Crystal, Symmetry, Case, Theory, Remark, Result, experiment
BaGe4O9, P321, -0.8% biaxial strain parallel to (11-20), r2SCAN, -, volume 13 Å3/atom, unstrained BaGe4O9 (P3): volume = 13.17 Å³/atom (diffraction)
IrO6PtRa, P-31m, -, PBEsol, -, D_calc 8.416 g/cm3; mean NN distance 2.046 angstrom; lattice constant a 5.324 angstrom; lattice parameter c 11.40 angstrom, -
Sr2WTiO6, C2/m, -2.4% uniaxial strain along [100], HISS, -, density of states within about 0.2 eV of the Fermi energy 0.246 states/eV per atom; strain energy 4.952 meV per atom; uniaxial tensile stress (negative in compression) -5.725 GPa, -
LaNaO6Ti2, P4/mmm, +2% biaxial strain parallel to (100), PBEsol, doubtful, directionally averaged hole effective mass (harmonic mean) 1.210 m_e, -
orthorhombic Cu2GeSe3, -, +0.75% uniaxial strain parallel to [010], r2SCAN, -, computed VBM–CBM gap 0.0 eV, unstrained Cu2GeSe3 (Imm2): band gap = 0.8 eV (thermal gap)
ordered Cd0.25Mg0.75S0.625Te0.375, P3m1, -1% biaxial strain parallel to (0001), PBEsol, -, average electron effective mass 0.21 m_e, -
Ni2Si2TiW, P21/m, under 10 GPa, vdW-DF3-opt2, -, computed VBM–CBM gap 0.0 eV, -
Ba3N, Cmme, -, PBEsol, -, minimum optical phonon frequency ω_min at the Γ point (imaginary modes negative) -40.69 1/cm, -
AgPt8, I4/mmm, -, SevenNet-l3i5 (machine-learned potential), without LO-TO splitting, highest-frequency Γ mode without LO–TO splitting 162 1/cm, -
ordered Hg0.5Zn0.5S0.75Te0.25, R3m, -1% biaxial strain parallel to (11-20), PBEsol, -, volume 24 Å3/atom, -
WCuAl, Imma, -, r2SCAN, -, D_calc 11.39 g/cm3; mean NN distance 2.532 angstrom; lattice constant a 4.774 angstrom; lattice constant b 4.957 angstrom; lattice parameter c 6.761 angstrom; mean bond length between the W site and its 16 nearest neighbours 2.868 angstrom, -
α-O2Te, -, -1% uniaxial strain parallel to [001], LDA, -, volume 14 Å3/atom, unstrained O2Te (P41212): volume = 14.70 Å³/atom (diffraction)
Mo3ReSSe7, P3m1, -, rVV10, -, volume 21 Å3/atom, -
FeMnO7Sr3, Cmcm, -, HSE06, not the ground state, density of states within about 0.4 eV of the Fermi energy 0.041 states/eV per atom; spin polarization near the Fermi level 96.48 %; largest local magnetic moment (spin contribution) 3.455 μ_B, -
La3Li2Sn2, Immm, -, r2SCAN, -, heat of formation -0.6 eV per atom, -
F6HgPd, R-3, -, r2SCAN, -, elastic constant C33 57.50 GPa; elastic constant C44 22.84 GPa; Hill-averaged Poisson ratio 0.352; polycrystalline longitudinal sound velocity 2.887 km s⁻¹; transverse elastic wave velocity in the polycrystal 1.379 km s⁻¹; Debye temperature derived from elastic moduli 192.4 K, -
AsB2In2N3, Imm2, -, r2SCAN, -, heat of formation 0.0 eV per atom, -
Cs2HgS2, C2/m, -, AM05, -, average electron effective mass 0.44 m_e, -
Al2CaS4, I422, -, HSE06, -, computed VBM–CBM gap 4.5 eV, "Al2CaS4 (Fddd): optical gap = 4.83 eV (at 13 K, by optical absorption, on a single crystal)"
Al3Ca3NbO14Sn2, P321, -, LDA, -, computed minimum vertical band gap 3.078 eV, -
Co2PdPt, P4/nmm, -, PBEsol+SOC, -, density of states within about 0.2 eV of the Fermi energy 1.013 states/eV per atom; largest local magnetic moment (spin contribution) 1.900 μ_B; largest absolute orbital contribution to an atom's magnetic moment 0.091 μ_B, -
CGaNbW, Pm, -, r2SCAN, -, heat of formation -0.3 eV per atom, -
C14H9I, Pnma, -, r2SCAN+D4+SOC, -, volume 11 Å3/atom, "volume = 11.48 Å³/atom (293 K, diffraction)"
Ag6InNi3Sb, Cm, +1% uniaxial strain parallel to [010], HSE06, -, computed VBM–CBM gap 0.0 eV, -